SCAN+rVV10 predicts that Ta4Cr7Mo (C2221) (middle pair) has a near-Fermi-level density of states (DOS, window half-width ≈ 0.4 eV) of 0.978 states/eV per atom. PBE0 predicts that an Au_V center in α-V2O5 (#59) (1/8 substitution) (remark: doubtful) has a theoretical widest band gap in the vicinity of the Fermi level of 1.667 eV. Measurements on undoped V2O5 (Pmmn) find an optical gap of 2.31 eV (powder, diffuse reflectance). r²SCAN gives a (0001)-oriented film of Co3 V1 (thickness of about 14 Å, with substitution of the outermost Co by Fe) (remark: doubtful) a near-Fermi-level density of states (DOS, window half-width ≈ 0.2 eV) of 0.620 states/eV per atom, a spin polarization ratio near the Fermi energy of -76.74 % and a maximum local spin moment of 2.585 Bohr magnetons. GGA-PBEsol gives Mn4AlSnC2 (P-6m2) (remark: not the ground state; without LO-TO splitting) a maximum zone-center phonon frequency (no LO-TO splitting) of 629 1/cm. rVV10 predicts that a sheet of YInSe3 (P3m1) (2 layers) has a theoretical energy gap of 0.00 eV. r2SCAN+rVV10 predicts that Hg1 Li2 Se4 Si1 (#121) has a harmonic mean of the directional hole effective masses of 1.267 m0. r²SCAN gives Bi2 Ge2 Se5 (#8) a smallest interatomic separation of 2.523 Å. r²SCAN predicts that Ge3 Se3 Sn1 Te1 (#160) has an a-axis length of 4.060 Å and a c-axis lattice parameter of 43.55 Å.